Calculated properties

## ordered AlSb₀.₇₅P₀.₂₅ (P4̄3m), +2% uniaxial strain along [111]
PBE+D3 results
V/N: 27.3 Å³/atom

## As₂In₄NP (I4̄)
DFT-r2SCAN results
cell parameter a: 5.796 angstrom
cell parameter along the c axis: 11.41 angstrom
density: 5.668 g cm⁻³
⟨dNN⟩: 2.359 angstrom

## GaInN₃Sc (P3m1)
SevenNet-l3i5 (machine-learned potential) results
c44: 52.87 GPa
VRH Poisson's ratio: 0.377
longitudinal wave velocity of the polycrystalline aggregate: 6.224 km s⁻¹
S-wave velocity of the polycrystalline material: 2.769 km s⁻¹
Debye temperature from elastic constants: 411.0 K

## Mo₄TaTi (Amm2)
DFT-r2SCAN results
electronic density of states near the Fermi level (within about 0.2 eV): 0.632 states/eV per atom

## CdCoF₄ (Cmmm), spins alternating (110) planes
DFT-PBEsol results
V/N: 13.3 Å³/atom

## LiNaO₂V (Cm), +0.75% uniaxial strain along [010]
DFT-PBE results
longest Li–neighbour distance in the first coordination sphere: 1.988 angstrom
average strain perpendicular to the loading direction: -0.118 %

## ordered Mg₀.₅Cd₀.₅Te (I4̄2d)
SevenNet-l3i5+D3(BJ) (machine-learned potential) results
V/N: 33.8 Å³/atom

## TaWSe2Te2 (P-6m2)
rev-vdW-DF2 results
computed E_gap: 0.00 eV

## AsBr₂NaSn₂ (P6̄m2)
SevenNet-l3i5 (machine-learned potential) results
lowest optical phonon frequency at Γ (imaginary shown as negative): 24.71 cm⁻¹

## cubic NNb, at 5 GPa
DFT-PBE results
V/N: 10.6 Å³/atom
experiment: NNb (Fm-3m) at ambient pressure: volume 10.57 Å³/atom (diffraction)

## BiNbO₆Pb₂ (Amm2)
DFT-PBEsol results
computed minimum direct band gap: 1.744 eV

## O₉Pb₃SnTi₂ (P4/mmm)
DFT-r2SCAN results
CBM effective mass: 0.74 m_e

## α-ILiO₃
DFT-PBEsol results
computed minimum direct band gap: 3.522 eV

## MoN₂Zr (P6₃/mmc), at 4 GPa
SCAN results
electronic density of states near the Fermi level (within about 0.2 eV): 0.586 states/eV per atom

## CrNaSe₂ (R3̄m), +3% biaxial strain in the (0001) plane
DFT-HSE06 results
net magnetization: 0.75 Bohr magnetons per atom
experiment: unstrained CrNaSe2 (R-3m): saturation moment per atom 0.75 μB (single crystal, in a saturating field, 2 K, SQUID magnetometry)

## ScIn2AlO6 (R3), +2% uniaxial strain along [0001]
RPBE results
remark: doubtful
direction-averaged hole mass mh (harmonic mean): 2.137 m_e

## Zr2HfS6 (P-3m1)
SevenNet-0 (machine-learned potential) results
V/N: 20.4 Å³/atom

## HfO₈Sn₃ (Pm), -0.8% uniaxial strain along [100]
DFT-PBE results
ΔE vs. the undeformed cell: 0.054 meV per atom
uniaxial stress σ (positive in tension): -0.055 GPa

## alpha-Ag₃O₄V
DFT-r2SCAN results
net magnetization: 0.00 Bohr magnetons per atom

## InGa2P2As (Imm2)
revPBE results
V/N: 24.5 Å³/atom

## N₂VZr (P4/mmm)
MACE-MPA-0 (machine-learned potential) results
formation energy per atom: -1.30 eV/atom

## Bi5AsSe3Te3 (P3m1)
PBE+D3(BJ) results
computed E_gap: 0.23 eV

## Mo₃S₈Sn (Imm2)
rev-vdW-DF2 results
electronic density of states near the Fermi level (within about 0.4 eV): 0.224 states/eV per atom

## HfO₄Sn (R3̄m), at 20 GPa
DFT-PBEsol results
computed E_gap: 3.02 eV